{"formula": "MnSb", "case": "(10-10) film, about 10 Å thick, with Bi for the outermost Sb", "xc": "r2SCAN", "net magnetization [Bohr magnetons per atom]": 1.77}
{"formula": "fluorite-type platinum dialuminide", "case": "V_Al (q = 0), 24-atom supercell, Pt-rich conditions", "xc": "PET-OMAD-S (machine-learned potential)", "ΔE_f [eV]": 1.35}
{"formula": "ScCu3In2O6", "sg": "C2/m", "case": "In_i (q = 0), 36-atom supercell, referenced to the pure elements", "xc": "PBEsol", "ΔE_f [eV]": 2.51}
{"formula": "HCu2PO5", "sg": "Pnnm", "xc": "RPBE", "remark": "doubtful: the cell isn't fully relaxed", "largest local spin magnetic moment μ_spin [Bohr magnetons]": 0.002}
{"formula": "Co", "case": "(111) film, about 8 Å thick, with Ni for the outermost Co", "xc": "PBE+rVV10L", "work function [eV]": 4.96}
{"formula": "WMoS4", "sg": "Pmma", "case": "isolated sheet, 1-layer", "xc": "rVV10", "theoretical smallest direct gap [eV]": 1.794, "experiment": "bulk WMoS4 (alloy, P63/mmc): smallest direct gap = 1.85 eV (photoluminescence)"}
{"formula": "Cd2SSe", "sg": "P3m1", "case": "(11-20) surface, 6.4 Å film", "xc": "PBE", "E_vac − E_VBM [eV]": 5.95}
{"formula": "Cs2AgGaCl6 (11-20)", "sg": "P-3m1", "case": "7.4-Å-thick slab", "xc": "PBE", "E_surf [J m⁻²]": 0.10}
{"formula": "VCo2NiSi2 (010)", "sg": "P21/m", "case": "7.1-Å-thick slab", "xc": "PBE", "remark": "doubtful: it includes the strain energy of another functional's geometry", "E_surf [J m⁻²]": 2.48}
{"formula": "zirconium molybdate (ZrMo2O8)", "sg": "P-3m1", "case": "isolated sheet, 1-layer", "xc": "vdW-DF-cx", "CBM depth below vacuum [eV]": 5.63}
{"formula": "Cs2AgInBr3Cl3", "sg": "Fmm2", "case": "In_i (q = 0), 30-atom supercell, referenced to the pure elements", "xc": "r2SCAN", "ΔE_f [eV]": 1.62}
{"formula": "LiAgSe", "sg": "P21", "xc": "PBEsol", "formation enthalpy [eV atom⁻¹]": -0.61}
{"formula": "Ti3VO8", "sg": "Cmmm", "case": "Vac_Ti (q = 0) (site 1 of 2), 24-atom supercell", "xc": "r2SCAN", "net spin magnetic moment per cell [Bohr magnetons]": 1.901, "largest local spin magnetic moment μ_spin [Bohr magnetons]": 0.320}
{"formula": "HZO (HfZrO4)", "case": "(010)-oriented film, ~10 Å thick, indexed on the ordered crystal's axes, outermost O replaced by Se", "xc": "PBE", "E_vac − E_VBM [eV]": 6.45}
{"formula": "HfTi2N3", "sg": "P-3m1", "case": "Zr substituting for Hf, 1 in 4", "xc": "PBE", "D(E) averaged from about 0.4 eV below to about 0.4 eV above E_F [states/eV per atom]": 0.381}
{"formula": "B2 MgLa", "sg": "Pm-3m", "case": "(110) surface, 14.0 Å film", "xc": "r2SCAN", "remark": "doubtful: it includes the strain energy of another functional's geometry", "E_surf [J m⁻²]": 0.85}
{"formula": "TaNbP2 (010)", "sg": "Pc", "case": "14.1-Å-thick slab", "xc": "PBEsol", "work function [eV]": 4.08}
{"formula": "GaAlNP", "sg": "Cm", "xc": "PET-OMAD-S (machine-learned potential)", "remark": "without LO-TO splitting", "highest Γ-point phonon frequency [cm-1]": 571}
{"formula": "YAgTe2 (100)", "sg": "P-421m", "case": "13.8-Å-thick slab", "xc": "HSE06@PBE", "theoretical smallest direct gap [eV]": 1.611}
{"formula": "PtNiGe2 (010)", "sg": "Pmc21", "case": "18.2-Å-thick slab", "xc": "PBE", "E_surf [J m⁻²]": 1.56}
{"formula": "Al2InB3SbAs5", "sg": "Cm", "xc": "PBEsol", "formation enthalpy [eV atom⁻¹]": 0.11}
{"formula": "AlGaPAs", "sg": "Pmc21", "xc": "MS2", "theoretical smallest direct gap [eV]": 1.696}
{"formula": "NbWS2Se2", "sg": "Cm", "xc": "rev-vdW-DF2", "D(E) averaged from about 0.2 eV below to about 0.2 eV above E_F [states/eV per atom]": 0.499}
{"formula": "Hf3Zr2N5 (100)", "sg": "C2/m", "case": "9.3-Å-thick slab", "xc": "PET-MAD-S 1.6 (machine-learned potential)", "E_surf [J m⁻²]": 2.62}